Computed values

Formula & Space group & Functional & Volume [Å³ per atom] & measured \\
\hline
CaZn$_2$P$_2$ & P-3m1, No. 164 & PET-OMAD-S (machine-learned potential) & 18 & volume = 19.31 Å³/atom (diffraction) \\
ZrTiO4 & I-4m2 & PET-OMAD-S (machine-learned potential) & 13 & - \\
AuCuSn$_8$ & C222, No. 21 & GGA-PBEsol & 24 & - \\
ordered Sn$_{0.25}$Ge$_{0.25}$Si$_{0.5}$O$_2$ & C2, No. 5 & MACE-MPA-0 (machine-learned potential) & 17 & - \\
Au4Cu & R-3m & EAM (force field) & 16 & - \\
SnPb$_3$Se$_4$ & Pm-3m, No. 221 & optB88-vdW & 30 & - \\
2H-gallium(III) phosphide & - & PET-MAD-S 1.6 (machine-learned potential) & 20 & GaP (F-43m): volume = 20.24 Å³/atom (diffraction) \\
ordered Hf$_{0.5}$Zr$_{0.5}$N & P4/mmm, No. 123 & PET-OMAD-S (machine-learned potential) & 12 & - \\
Ca$_3$Ag$_3$PSb$_2$ & P-6, No. 174 & GGA-PBEsol & 22 & - \\
zincblende tin carbide & - & GGA-PBE & 17 & - \\
Zn$_3$PbSn$_2$As$_3$P$_3$ & Pmm2, No. 25 & GGA-PBE & 25 & - \\
W$_3$Au & Fm-3m, No. 225 & EAM (force field) & 17 & - \\
scheelite-type PWO & I4$_1$/a, No. 88 & PET-OMat-S (machine-learned potential) & 16 & volume = 15.04 Å³/atom (290 K, diffraction) \\
body-centered cubic elemental silver & - & revPBE & 19 & Ag (Fm-3m): volume = 17.05 Å³/atom (293 K, diffraction) \\
CuIn2PS2 & I-4m2 & GGA-PBEsol & 22 & - \\
Li4H3O3Br & P21/m & GGA-PBE & 12 & volume = 12.19 Å³/atom (diffraction) \\
Co$_2$HfSi$_2$ & I4/mmm, No. 139 & GGA-PBE & 13 & - \\
Nb$_3$Al$_8$ & C2/m, No. 12 & GGA-PBE & 16 & - \\
HfWO$_4$ & P4/mmm, No. 123 & PET-OMat-S (machine-learned potential) & 11 & - \\
BaSrHfZrO6 & Pmmm & GGA-PBE & 15 & - \\
Ni$_3$Al$_4$ & C2/m, No. 12 & GGA-PBEsol & 14 & - \\
Au3Cu & Pm-3m & GGA-PBEsol & 16 & volume = 15.76 Å³/atom (diffraction) \\
ZrSnS2Se2 & Pm & r²SCAN+D3(BJ) & 25 & - \\
TiAl$_4$ & C2/m, No. 12 & GGA-PBE & 17 & - \\
delafossite PdCoO$_2$ & - & PET-MAD-S 1.6 (machine-learned potential) & 10 & - \\
Ag$_2$CO$_3$ (silver(I) carbonate) & P2$_1$/m, No. 11 & PET-OMat-S+D3(BJ) (machine-learned potential) & 13 & volume = 12.57 Å³/atom (diffraction) \\
SnGe2SiO8 & C2 & MACE-MPA-0 (machine-learned potential) & 17 & - \\
Sb2Te3 & Pnma & PBE+D3 & 34 & Sb2Te3 (R-3m): volume = 31.97 Å³/atom (302 K, diffraction) \\
LaRh$_3$B$_2$ & P6/mmm, No. 191 & GGA-PBE & 14 & volume = 13.63 Å³/atom (diffraction) \\
TiPtSi & Pnma, No. 62 & CHGNet 0.3.0+D3(BJ) (machine-learned potential) & 14 & - \\
Ni$_2$CuIn & P-6m2, No. 187 & r²SCAN & 15 & - \\
Au$_2$Pb & I4$_1$/amd, No. 141 & GGA-PBEsol & 21 & Au2Pb (Fd-3m): volume = 20.75 Å³/atom (diffraction) \\